Calculated properties

In4 Se8 Sn1 (R3m), +1.5% strain applied along the [11̄00] axis by HSE06 → calculated VBM–CBM gap 0.36 eV
Co1 Mg2 Sc2 (I4/mmm) by BEEF-vdW → average volume per atom 20.1 A^3/atom
C1 Ge2 Sn3 (P4̄m2), +1.5% strain applied along the [001] axis by PET-OMAD-S (machine-learned potential) → energy relative to the unstrained structure 1.049 meV per atom, uniaxial stress (tension positive) 0.955 GPa
Cr3Si-type V₃Pt by revTPSS → mean density of states in a window of roughly ±0.2 eV centred on EF 1.440 states/eV per atom
Ag5 Bi1 O5 (C2/m), biaxially strained by -0.8% in the (001) plane by MACE-MPA-0 (machine-learned potential) → average volume per atom 15.1 A^3/atom
C4H4O2 (P21), at 1 GPa by LDA → electron effective mass m* 1.75 m₀
Fe1 Nb2 Zn1 (P4/mmm) by PBEsol (remark: without LO-TO splitting) → ω_max(Γ) 219 cm-1
UNiSn2 (P4/nmm) by r2SCAN+SOC (remark: not the ground state) → mean density of states in a window of roughly ±0.2 eV centred on EF 0.863 states/eV per atom, largest local magnetic moment (spin contribution) 2.147 μ_B, maximum absolute site-resolved orbital moment m_orb 1.172 μ_B
Mg1 S1 Se1 Zn1 (R3m), biaxially strained by -1% in the (101̄0) plane by AM05 → average volume per atom 22.7 A^3/atom
Pd3 W1 (Pm3̄n) by HSE06 → frequency of the lowest Γ-point optical mode (negative values denote imaginary frequencies) 64.03 cm-1
O8 Pb2 Zr3 (C2/m) by MN12-SX → calculated lowest direct bandgap 4.740 eV
RhSi2 (Fm-3m) by rMS-RPBEl → formation energy from the elements -0.47 eV per atom
Ag3 P1 Se4 (Pmn2₁), biaxially strained by +3% in the (001) plane by PET-OMat-S+D3(BJ) (machine-learned potential) → energy relative to the unstrained structure 10.14 meV per atom, half-trace of the in-plane stress tensor (compression negative) 2.230 GPa
MgMnW2O8 (P2), spins up-up-down by TASK → total magnetic moment per atom 0.14 μB per atom
CaTe2O5 (C2/c) by PBEsol → average volume per atom 16.3 A^3/atom [experimental value: CaTe2O5 (P21/c): volume 16.87 Å³/atom (293 K, diffraction)]
Cd2 S3 Sn4 Te3 (Pm) by PBEsol → ⟨d⟩ from the Cd site to its 6 NNs 2.918 Å
Hg4STe3 (R3m) by Stillinger-Weber (force field) → bulk modulus B 47 GPa
SrSnSe2 (Pmc21) by HSE06 → calculated lowest direct bandgap 0.563 eV
Ga2 Te3 (I4₁md) by LDA (remark: doubtful: it includes the strain energy of another functional's geometry) → formation energy from the elements -0.21 eV per atom [experimental value: Ga2 Te3 (F-43m): formation enthalpy -199 kJ/mol (298 K, calorimetry)]
O6 Ru1 Ti2 (P312), biaxially strained by -1.5% in the (0001) plane by PBEsol → average volume per atom 10.1 A^3/atom
Ag1 Nb5 (Cmmm), +1.6% strain applied along the [001] axis by r2SCAN → calculated VBM–CBM gap 0.00 eV
Mg2PbS3 (P-3m1) by r2SCAN → hole conductivity effective mass (directional harmonic mean) 0.422 m₀
Co2 La2 Mg1 (Cmmm), uniaxial strain ∥ [001]: +2.4%, transverse dimensions constant by PBEsol → average nearest-neighbor distance 2.685 Å, shortest bond length from Mg to its first coordination sphere 3.073 Å, longest Mg–X distance (X = first-shell neighbor) 3.073 Å
Ga1 Gd1 Rh1 (C2/m) by PBEsol → formation energy from the elements -0.78 eV per atom
As2 Ba3 N1 (P6̄2m) by rMS-RPBEl → calculated lowest direct bandgap 0.393 eV
Ca1 Pd1 Sn4 (Cmcm) by PBEsol → mean density of states in a window of roughly ±0.4 eV centred on EF 0.450 states/eV per atom
C6H3F3 (C2/c), at 6 GPa by r2SCAN+D4 → calculated lowest direct bandgap 4.524 eV
Ag2 S1 Se5 Ta2 (Cm), uniaxial strain ∥ [010]: +2%, transverse dimensions constant by r2SCAN → energy relative to the unstrained structure 3.760 meV per atom, uniaxial stress (tension positive) 2.906 GPa
Hf3 N7 V4 (C2/m) by r2SCAN → ⟨d⟩ from the V site to its 6 NNs 2.179 Å
O6 Pb3 Se1 (R3̄) by SCAN+rVV10 → hole conductivity effective mass (directional harmonic mean) 0.956 m₀
Ca3 Hf1 O7 Ti1 (I4mm), under 8 GPa pressure by r2SCAN → calculated VBM–CBM gap 2.28 eV
Al2 Ni1 S4 (C2/m) by PBEsol → total magnetic moment per atom 0.00 μB per atom